DFT results

* C18H18Cl2N2O2 (space group P-1), -3% biaxial strain in the (010) plane, other dimensions held: B3PW91 calculated lowest direct band-gap energy E_dir 4.239 eV
* BrCl3CrO (space group No. 1): rev-vdW-DF2 (remark: doubtful: the gap is so narrow that the bands may be crossed or inverted) calculated lowest direct band-gap energy E_dir 0.164 eV
* zirconium molybdenum oxide (ZrMo2O8) (space group No. 164): DFT-HSE06 calculated lowest direct band-gap energy E_dir 4.625 eV
* CsAuF6 (space group R-3): DFT-HSE06 calculated lowest direct band-gap energy E_dir 4.769 eV
* C10H14O4Pt (space group No. 2), (001)-plane biaxial strain: +1%: DFT-HSE06 calculated lowest direct band-gap energy E_dir 3.671 eV
* sodium cadmium iodide (NaCdI3) (space group No. 148): DD-PBE0 calculated lowest direct band-gap energy E_dir 3.998 eV
* H2STeY2 (space group No. 164): PBEsol+SOC calculated lowest direct band-gap energy E_dir 1.268 eV
* C6H16O14 (space group P-1), -1% biaxial strain in the (001) plane: HISS calculated lowest direct band-gap energy E_dir 8.079 eV, reciprocal of the direction-averaged inverse hole effective mass 1.653 m₀
* ordered Ba0.5Sr0.5AgAuSnSe4 (space group No. 3), (001) plane strained biaxially by +2%, remaining dimensions unchanged: DFT-r2SCAN calculated lowest direct band-gap energy E_dir 0.623 eV
* Ti2PtNiSi2 (space group R3m), -1.2% uniaxial strain along [11-20]: DFT-HSE06 calculated lowest direct band-gap energy E_dir 1.750 eV, optical transition energy (median) 3.499 eV
* hafnium selenide (HfSe3) (space group No. 63), (010)-plane biaxial strain: +1%: r2SCAN+rVV10 calculated lowest direct band-gap energy E_dir 0.892 eV
* BBrClI (space group No. 11), (010)-plane biaxial strain: -1%: MGGAC calculated lowest direct band-gap energy E_dir 4.517 eV
* bromoform (CHBr3) (space group No. 173), under an applied pressure of 4.5 GPa: DD-RSH-CAM calculated lowest direct band-gap energy E_dir 5.918 eV
* Ba2HfO4 (space group I4/mmm): DFT (LDA) calculated lowest direct band-gap energy E_dir 3.533 eV
* GeSe2 (space group No. 92), applied [100]–[001] shear of +3%: DFT-HSE06 calculated lowest direct band-gap energy E_dir 2.440 eV, optical transition energy (median) 5.493 eV; vs lab value: unstrained GeSe2 (P21/c): band gap = 2.5 eV (crystalline)
* N4SiY2Zn (space group No. 121): DFT-PBEsol calculated lowest direct band-gap energy E_dir 1.847 eV
* Ba2ZnO3 (space group P-3m1): DD-r2SCANH calculated lowest direct band-gap energy E_dir 4.297 eV
* CdI2-type SiS2 (space group P-3m1), at 8 GPa: M06-2X calculated lowest direct band-gap energy E_dir 5.195 eV
* C8H20AuF6N4P (space group No. 12), under an applied pressure of 2 GPa: TPSSh (remark: doubtful: the k-points may have missed a band edge, or a crossing of bands) calculated lowest direct band-gap energy E_dir 4.513 eV
* As2BaGeO8 (space group No. 12), (001)-plane biaxial strain: +1.6%: PBEsol+D3 calculated lowest direct band-gap energy E_dir 3.028 eV
* C2H2N6O4 (space group No. 14), under an applied pressure of 4 GPa: DD-PBE0 calculated lowest direct band-gap energy E_dir 6.201 eV
* 3R-MoSe2 (space group No. 160), ε_[0001] = +1%, uniaxial: HSE12 calculated lowest direct band-gap energy E_dir 2.198 eV; vs lab value: unstrained MoSe2 (P63/mmc): smallest direct gap = 1.47 eV (single crystal, optical absorption)
* rhombohedral ClOY: MS-B86bl calculated lowest direct band-gap energy E_dir 5.125 eV
* C6H10N2O4 (space group Ibam), at 4 GPa: DD-r2SCANH calculated lowest direct band-gap energy E_dir 3.445 eV
* Bi2O5S (space group No. 1), under an applied pressure of 5 GPa: DFT-PBEsol calculated lowest direct band-gap energy E_dir 2.736 eV
* rutile O2Ti (space group No. 136): DFT-PBEsol calculated lowest direct band-gap energy E_dir 1.831 eV; vs lab value: smallest direct gap = 3.2 eV (rutile)
* CuAuInAlTe4 (space group I-4), -0.8% biaxial strain in the (110) plane: HISS calculated lowest direct band-gap energy E_dir 1.156 eV, strain energy per atom 1.204 meV/atom, mean in-plane stress (negative in compression) -0.811 GPa
* ruthenium iron phosphide (RuFeP4) (space group No. 10), (001)-plane biaxial strain: +1%: WC calculated lowest direct band-gap energy E_dir 0.482 eV
* ordered Mg0.25Zn0.75S0.5Se0.5 (space group No. 42): revPBE0 calculated lowest direct band-gap energy E_dir 3.689 eV
* sodium uranium oxide (Na2UO4) (space group No. 55), applied [100]–[010] shear of +4.5%: DFT-HSE06 calculated lowest direct band-gap energy E_dir 3.884 eV
* Ag3FO4S (space group No. 215), (001) plane strained biaxially by -3.6%, remaining dimensions unchanged: DFT-r2SCAN calculated lowest direct band-gap energy E_dir 2.206 eV
* strontium copper oxide (Sr2Cu2O5) (space group No. 55), ε_[100] = +1.2%, uniaxial: HSEsol (remark: doubtful) calculated lowest direct band-gap energy E_dir 0.771 eV